Computed values

Calculations on CrMoOF4 (P-1) with r²SCAN+U yield a calculated least direct gap of 2.12 eV.

With r²SCAN, we obtain for elpasolite K2LiAlF6 a calculated least direct gap of 8.89 eV.

With r²SCAN, we obtain for NaLiO (Pnma) a calculated least direct gap of 4.54 eV.

Calculations on AgF2 (silver(II) fluoride) (P41212) with HSE yield a calculated least direct gap of 2.68 eV and a density of 5.39 g/cm³. Experimentally, AgF2 (alpha-AgF2, Pbca) has a band gap of 2.2 eV (ceramic, spectroscopic ellipsometry). Experimentally, AgF2 (orthorhombic, Pbca) has a density of 5.942 g/cm³.

With HSE, we obtain for LaMgBeH7 (P41) a calculated least direct gap of 3.97 eV.

With HSE, we obtain for Ruddlesden-Popper Ba4Zr3S10 (I4/mmm) a calculated least direct gap of 1.57 eV.

With HSE, we obtain for CsAgO (I4/mmm) a calculated least direct gap of 2.74 eV.

With HSE, we obtain for double perovskite lanthanum zinc titanate a calculated least direct gap of 4.69 eV. Experimentally, it has a band gap of 3.9 eV (powder, diffuse reflectance).

Calculations on Cs2UPoO6 (Fm-3m) with HSE yield a calculated least direct gap of 3.15 eV.

With r²SCAN+U+rVV10, we obtain for Rb2CuFeCl6 (I4/mmm) a calculated least direct gap of 0.81 eV.

Calculations on CuCdO2 (C2) with HSE yield a calculated least direct gap of 2.11 eV.

With HSE, we obtain for CeRhAs (Pnma) a calculated least direct gap of 0.62 eV.

With HSE, we obtain for RbTa(PO4)2 (R-3) a calculated least direct gap of 5.51 eV.

With GGA-PBE, we obtain for LaFe2O3N (P6322) a calculated least direct gap of 1.26 eV.

With HSE, we obtain for NaSrP (P-62m) a calculated least direct gap of 2.04 eV.

Calculations on CoCrO(PO4) (C2/c) with r²SCANh yield a calculated least direct gap of 3.40 eV and a density of 4.31 g/cm³.

Calculations on AlPO4 (Cc) with r²SCAN0 yield a calculated least direct gap of 8.83 eV, a density of 2.52 g/cm³ and an energy above competing phases of 10 meV/atom. As measured, AlPO4 (berlinite, P3121) has a density of 2.64 g/cm³.

With HSE, we obtain for LiSiBO4 (I-4) a calculated least direct gap of 9.00 eV, a density of 2.77 g/cm³ and an energy above competing phases of 66 meV/atom.

With HSE, we obtain for SrYbHf2O6 (Pmc21) a calculated least direct gap of 2.22 eV.

With rev-vdW-DF2, we obtain for GaAsTe (Pmc21) a calculated least direct gap of 0.83 eV.

With HSE, we obtain for SrCa2(O2)3 (P-62m) a calculated least direct gap of 5.15 eV.

Calculations on Cs2NaP7 (P1) with HSEsol yield a calculated least direct gap of 2.85 eV, a density of 2.61 g/cm³ and an energy above competing phases of 71 meV/atom.

With HSE, we obtain for HeFe2F6 (Fm-3m) a calculated least direct gap of 5.57 eV and a density of 3.32 g/cm³.

With r²SCANh, we obtain for CdS2O6 (R-3) a calculated least direct gap of 5.42 eV, a density of 3.48 g/cm³ and an energy above competing phases of 41 meV/atom.